DFT results

| Crystal | Space group | Theory | Result | experimental value |
|---|---|---|---|---|
| MnP-type WP | Pnma | PBEsol | electrical resistivity at 300 K 34.8 μΩ-cm | resistivity 40 μΩ cm (orthorhombic MnP-type (B31), single crystal, 295 K, four-probe resistivity) |
| YAlTe3 | #11 | r2SCAN | frequency of the lowest Γ-point optical mode (negative values denote imaginary frequencies) 32.13 1/cm | - |